[HSE] Tl3AlF6 (Fm-3m, #225): computed energy gap = 4.65 eV
[an optimally tuned hybrid with spin-orbit coupling] KCuHfS3 (Cmcm, #63): computed energy gap = 2.07 eV [lab value: band gap 1.7 eV (powder, diffuse reflectance)]
[HSE] Na2BaWO5 (Ama2, #40): computed energy gap = 4.79 eV
[HSE] PbHgF8 (P-1, #2): computed energy gap = 1.21 eV
[HSE] BiTaO4 (P21212): computed energy gap = 3.17 eV [lab value: BiTaO4 (P-1): band gap 3.06 eV (powder, UV-vis diffuse reflectance)]
[GW (G0W0 from r2SCAN)] Mg3P2 (P-3m1, #164), start: r²SCAN: computed energy gap = 2.27 eV [lab value: Mg3P2 (Ia-3): band gap 1.6 eV (approximate value)]
[r2SCANh] SrNbO2N (I212121): computed energy gap = 1.41 eV [lab value: SrNbO2N (alloy, I4/mcm): band gap 1.9 eV (optical absorption edge)]
[r2SCAN+U] KZrVF6 (F-43m, #216): computed energy gap = 0.76 eV
[HSE] YCuS2 (P21/c): computed energy gap = 2.25 eV
[r2SCAN+rVV10] froodite (PdBi2): computed energy gap = 0.00 eV [lab value: band gap 0 eV (α, a metal, no gap)]
[r²SCAN] Ti2Rh4Sn3 (R-3m): computed energy gap = 0.00 eV
[GW (G0W0 from r2SCAN)] Li2BeF4 (P-3m1), start: r²SCAN: computed energy gap = 14.02 eV